ScNi9Ge2 (P4/mmm), Si substituting for Ge, 1 in 8 / r2SCAN meta-GGA / a-axis length: 3.595 angstrom / unit-cell edge length c: 10.59 angstrom / average distance from the dopant site to its 12 nearest neighbors: 2.467 angstrom / per-atom volume change ΔV/V_0: -0.457 %
In3CuAs2Te2 (P-4m2), Cu-site Hg (Hg_Cu), substituted fraction x = 1/4 / HSE06 hybrid DFT (remark: doubtful) / substitutional energy: 0.95 eV
Cr2Zr3N5 (C2/m), neutral missing Zr atom (v_Zr) (site 1 of 2), 30-atom simulation cell / SOGGA / electronic DOS in a window of about ±0.4 eV centered on the Fermi energy: 0.267 states/eV per atom / spin polarisation in the vicinity of the Fermi level: -20.91 % / total spin moment per cell: 13.3 μB / maximum spin magnetic moment on a single atom: 2.437 μB
Pb2MgSSe2 (Imm2) / r2SCAN+SOC / theoretical minimum direct energy gap: 0.954 eV
W2Nb2S5Se3 (Cm), neutral missing Se atom (v_Se) (site 3 of 3), 24-atom supercell, elemental reference states / MS-PBEl (remark: doubtful: it includes the strain energy of another functional's geometry) / formation energy: 3.07 eV
Cu2PdPt8 (P-1), neutral Pd-on-Cu antisite defect (Pd_Cu), 33-atom simulation cell / r2SCAN meta-GGA / mean radial displacement of the defect's first coordination shell (positive outward): 0.030 angstrom / maximum host-atom displacement Δr_max: 0.056 angstrom
AlGa3N4 (010) (Cm), film thickness 4.7 Å / PBE0@PBE / theoretical minimum direct energy gap: 3.389 eV; vs experiment: AlGa3N4 (alloy, P63mc): band gap = 3.95 eV (film, 106 nm, 300 K, spectroscopic ellipsometry)
Ga3Pt4ScLa2 (P-4m2), neutral interstitial C atom (C_i), 30-atom simulation cell / r2SCAN+SOC / electronic DOS in a window of about ±0.4 eV centered on the Fermi energy: 0.552 states/eV per atom